Computed values

hybrid DFT (HSE06) predicts that the lutetium rubidium oxide LuRbO2 (R-3m) has a computed minimum direct energy gap of 2.130 eV. hybrid DFT (HSE06) predicts that HgZn4Se2Te3 (R3m) has a computed minimum direct energy gap of 1.094 eV. Measurements on unstrained ZnSnP2 (chalcopyrite, I-42d) find a band gap of 1.66 eV (at Γ). HSEsol gives the zinc tin phosphide ZnSnP2 (P-4m2) (biaxial ε_∥ = -2%, (001) plane) a computed minimum direct energy gap of 1.420 eV. DFT-LDA gives the gallium aluminum nitride GaAlN2 (R-3m) (at 8 gigapascals) a computed minimum direct energy gap of 2.962 eV. DFT-LDA gives MgZnTe2 (Pmc21) (-1.2% biaxial strain in the (100) plane) a computed minimum direct energy gap of 1.442 eV. DFT-LDA gives the strontium tin sulfide SrSnS2 (P21/m) a computed minimum direct energy gap of 0.622 eV. HSE12 predicts that Ag2TeBr6 (R-3) has a computed minimum direct energy gap of 3.246 eV. PBE0 predicts that HfS2 (R-3m) (-0.5% uniaxial strain along [0001]) has a computed minimum direct energy gap of 3.728 eV. In the lab, unstrained SrAl2O4 (P21) shows a band gap of 6.5 eV. r2SCAN+D4 gives SrAl2O4 (C2) (+1.5% biaxial strain in the (010) plane) a computed minimum direct energy gap of 4.928 eV. PBEsol+SOC predicts that Ga2AlPAs2 (P3m1) (at 2 gigapascals) has a computed minimum direct energy gap of 1.134 eV. LDA (VWN) gives the barium calcium tin telluride Ba2CaSnTe4 (P2/m) (with the lattice vectors of Sr2CaSnTe4) a computed minimum direct energy gap of 1.385 eV. Experiment gives unstrained SnS2 (CdI2 type, P-3m1) a smallest direct gap of 2.88 eV (single crystal, forbidden direct transitions, optical absorption). HSE06+D3(BJ) predicts that 2H-SnS2 (under uniaxial strain of -3% in the [1-100] direction, other dimensions fixed) has a computed minimum direct energy gap of 2.787 eV. Measurements on Ga0.6In0.4Sb (alloy, F-43m) find a band gap of 0.4 eV (polycrystal, 300 K, electrical and optical). DFT (r2SCAN) predicts that the indium gallium antimonide In2Ga3Sb5 (I-4m2) (remark: doubtful: the gap is so narrow that the bands may be crossed or inverted) has a computed minimum direct energy gap of 0.080 eV. r2SCAN+D3(BJ) gives the barium cadmium oxide Ba3CdO4 (Cmmm) a computed minimum direct energy gap of 2.227 eV. M11 predicts that Ag4S3O3 (P1) has a computed minimum direct energy gap of 5.319 eV. DFT (r2SCAN) gives ilmenite-type MnGeO3 a computed minimum direct energy gap of 2.156 eV. HSE06+D3(BJ) gives NbTe2Br2 (P-1) (+4.5% biaxial strain in the (001) plane) a computed minimum direct energy gap of 1.161 eV. GW (G0W0@HSE06) gives Rb4HCl2Br (P2/m) (-1% uniaxial strain along [100]) a computed minimum direct energy gap of 6.536 eV. GW (G0W0@HSE06) predicts that In4Ga3AlAs8 (P-4m2) has a computed minimum direct energy gap of 1.068 eV. GW (G0W0@HSE06) gives InPS3Se (P1) (under uniaxial strain of +3% in the [001] direction, other dimensions fixed) a computed minimum direct energy gap of 3.992 eV. hybrid DFT (HSE06) predicts that SnPtS2Se2 (Imm2) has a computed minimum direct energy gap of 1.397 eV and a hole effective mass (harmonic mean over directions) of 0.586 m0. QSGW gives NaF2H (P63/mmc) a computed minimum direct energy gap of 13.76 eV. hybrid DFT (HSE06) gives tetragonal PbTiO3 (biaxial ε_∥ = -1%, (110) plane) a computed minimum direct energy gap of 3.980 eV. evGW0@r2SCAN gives Ag2HgGeS3Te (Cm) (ε_biax = +3% in the (001) plane, all other strains zero) (remark: doubtful) a computed minimum direct energy gap of 0.633 eV.